Calculated properties

- K2MgHfTe4 in No. 121: WC formation energy -0.88 eV per atom
- Sr4Mn4Sn3Ge in I4mm: r2SCAN meta-GGA (remark: not the ground state; doubtful) polycrystalline shear modulus in the Voigt-Reuss-Hill approximation 28.93 GPa, isotropic Young's modulus in the Voigt–Reuss–Hill (VRH) scheme 70.68 GPa, largest normal-mode wavenumber at the simulation cell's Brillouin-zone center 184.0 cm^-1, isotropic Poisson ratio (VRH) 0.221, aggregate compressional wave velocity VP 4.026 km/s, polycrystalline shear wave velocity 2.408 km/s
- Ti2PtAl3 in Cmmm: vdW-DF3-opt1 density of states N(E) averaged over approximately EF ± 0.2 eV 0.673 states/eV per atom
- cubic BAs, -3% uniaxial strain along [001]: PET-MAD-S 1.6 (machine-learned potential) (remark: without LO-TO splitting) highest optical phonon frequency at Γ 688 cm^-1 [measured: unstrained BAs (zinc blende, F-43m): highest zone-centre phonon = 698 cm⁻¹ (single crystal, 294 K, Raman spectroscopy)]
- SrBiSbSnO6 in No. 146: DFT (PBEsol) (remark: doubtful) static relative permittivity 37.2
- RbInO2 in No. 166: MACE-MPA-0 (machine-learned potential) lowest q = 0 optical phonon frequency ν_opt (minus sign if imaginary) 73.25 cm^-1
- InGaPoSe2 in Cc: DFT-LDA formation energy -0.41 eV per atom
- Hg2SiSeS3 in No. 1: DFT (PBEsol) (remark: doubtful) static relative permittivity 15.7
- TiReS2Te2 in No. 156: HISS calculated VBM–CBM gap 0.00 eV
- Li3Sb in No. 225, +2% biaxial strain in the (001) plane: evGW0@PBEsol calculated VBM–CBM gap 1.21 eV [measured: unstrained Li3Sb (β, Fm-3m): band gap = 1.25 eV]
- ordered Ba0.5Ca0.5AuAs0.75P0.25 in No. 8, at 1 GPa: PET-MAD-S 1.6 (machine-learned potential) (remark: without LO-TO splitting) highest optical phonon frequency at Γ 251 cm^-1
- CuSnS3 in R-3, -0.75% uniaxial strain along [0001]: HSE06+D3(BJ) cell volume per atom 19.7 Å³/atom
- PdAuNiSn2 in No. 156, +1% biaxial strain in the (10-10) plane, other dimensions held: BLYP density of states N(E) averaged over approximately EF ± 0.2 eV 0.407 states/eV per atom
- SiO2 in No. 40: r2SCAN meta-GGA (remark: without LO-TO splitting) highest optical phonon frequency at Γ 1211 cm^-1 [measured: SiO2 (rutile (stishovite), P42/mnm): highest zone-centre phonon = 967 cm⁻¹ (Raman scattering)]
- WPt5 in P-62m, at 1.5 GPa: EAM (force field) (remark: without LO-TO splitting) highest optical phonon frequency at Γ 151 cm^-1
- WRuAg2 in No. 119: DFT (PBEsol) formation energy 0.54 eV per atom
- In3As2P in No. 119: DFT-LDA c44 39.45 GPa, isotropic Poisson ratio (VRH) 0.297, theoretical Vickers hardness (Hv, empirical model) 4.481 GPa, aggregate compressional wave velocity VP 4.325 km/s, polycrystalline shear wave velocity 2.322 km/s, Debye temperature from elastic wave velocities 259.2 K
- cadmoselite (CdSe), at 2 GPa: DFT (PBEsol) cell volume per atom 27.2 Å³/atom [measured: CdSe (P63mc) at ambient pressure: volume = 28.05 Å³/atom (diffraction)]
- SrRhF6 in No. 148: DFT (PBEsol) c13 4.88 GPa, c33 25.20 GPa, c44 16.66 GPa, largest local magnetic moment (spin contribution) 0.592 μB, isotropic Poisson ratio (VRH) -0.077, aggregate compressional wave velocity VP 2.039 km/s
- L11 PtCu, at 9 GPa: TPSS calculated VBM–CBM gap 0.00 eV
- MnCoZn4 in No. 123, -3% uniaxial strain along [100]: DFT (PBEsol) net spin moment 0.47 Bohr magnetons per atom
- NaCaLuH6 in No. 174, at 10 GPa: Hartree-Fock cell volume per atom 10.2 Å³/atom
- AgTlI2 in No. 140, at 4 GPa: PET-OMat-S (machine-learned potential) cell volume per atom 30.3 Å³/atom [measured: AgTlI2 (I4/mcm) at ambient pressure: volume = 33.30 Å³/atom (diffraction)]
- ordered Ga0.2Al0.8As0.2Sb0.8 in No. 160: r2SCAN+SOC (remark: doubtful: it includes the strain energy of another functional's geometry) formation energy -0.29 eV per atom